Computed values

Task: estimate the MACE-MPA-0 (machine-learned potential) result for Cu2FeSnS4 in Fmm2.
Answer: volume 20.1 Å^3/atom
In the lab, Cu2FeSnS4 (P-42m) shows a volume of 19.84 Å³/atom (diffraction).